First-principles data

crystal, symmetry, system, method, result, expt.
L10 PtFe, P4/mmm, -, DFT-PBE, mean atomic volume 14.2 Å³ per atom, volume 13.70 Å³/atom (diffraction)
hexagonal InGaSe2, P-6m2, "+1.6% (0001) biaxial strain, out-of-plane dimension fixed", HSE06@PBE, calculated VBM–CBM gap 0.98 eV, -
cuprite copper(I) oxide, -, +0.8% biaxial strain parallel to (110), rigid-ion Morse (force field), ΔE vs. the undeformed cell 0.376 meV per atom; mean in-plane stress σ_∥ (positive = tensile) 0.589 GPa, -
orthorhombic NbWMoSi6, Fmm2, -1.2% biaxial strain parallel to (001), DFT-PBE, mean atomic volume 13.7 Å³ per atom, -